When purple plague (gold dialuminide) in Fm-3m (+2% uniaxial strain along [110]) is calculated with DFT (r2SCAN), the DOS near EF (about ±0.2 eV) is 0.293 states/eV per atom, the average Fermi velocity is 11.09 10⁵ m/s, the energy difference ΔE with respect to the unstrained lattice is 2.403 meV/atom and the uniaxial tensile stress (negative in compression) is 2.380 GPa.

When SO2 in Aea2 (-1% uniaxial strain along [010]) is calculated with HSE06+D3, the V/N is 18.9 A^3/atom. In the lab, unstrained SO2 (Aea2) shows a volume of 18.45 Å³/atom (143 K, diffraction).

We ran rSCAN on BeHg3S4 in P-43m (at 1 GPa) and found that its V/N is 22.2 A^3/atom.

We ran MACE-MPA-0 (machine-learned potential) on AgInTe2 (silver indium ditelluride) in Pmn21 and found that its relative energy vs. I-42d ordering is 58.77 meV/atom.

We ran DFT (r2SCAN) on Cu2ZnHfS4 in I-4 and found that its average electron effective mass is 0.58 m0.

When Mn4FePtNi4 in P4/m is calculated with r²SCAN+rVV10, the net spin moment is 2.22 μB per atom.

We ran hybrid DFT (HSE06) on MgFePd6 in P4/mmm (+2% biaxial strain in the (001) plane) and found that its DOS near EF (about ±0.2 eV) is 0.406 states/eV per atom, its near-EF spin polarization is -42.68 % and its largest local magnetic moment (spin contribution) is 3.691 Bohr magnetons.

When W2In2C in P63/mmc is calculated with PET-OMat-S (machine-learned potential), the formation energy per atom is 0.14 eV atom⁻¹.

When CsRbWO4 in I-4 is calculated with DFT (r2SCAN) (remark: doubtful), the directional harmonic mean hole mass ⟨1/mh*⟩⁻¹ is 8.389 m0.

When LaPdCuLi in R3m (+1.2% shear strain between [11-20] and [1-100]) is calculated with r²SCAN+SOC, the DOS near EF (about ±0.2 eV) is 0.455 states/eV per atom and the average Fermi velocity is 4.624 10⁵ m/s.

When V4AlB5 in Amm2 (at 4.5 GPa) is calculated with DFT (r2SCAN), the V/N is 9.3 A^3/atom.

When Ni2Cu2Al3 in I4mm (+1.2% biaxial strain in the (001) plane) is calculated with r²SCAN+rVV10, the V/N is 12.1 A^3/atom.

When AgZn5Ga4 in R-3m is calculated with r²SCAN+SOC, the DOS near EF (about ±0.2 eV) is 0.268 states/eV per atom.

When TiMo2 in P63/mmc is calculated with DFT (PBEsol) (remark: without LO-TO splitting), the highest-frequency Γ mode without LO–TO splitting is 349 1/cm.

When U2Ni3Al in P63/mmc is calculated with DFT (PBEsol), the polycrystalline shear wave velocity is 2.095 km/s and the Debye temperature derived from elastic moduli is 286.7 K.

When ordered Sn0.5Ge0.5Se in Pm (-0.75% uniaxial strain along [010]) is calculated with DFT (LDA), the average electron effective mass is 0.32 m0.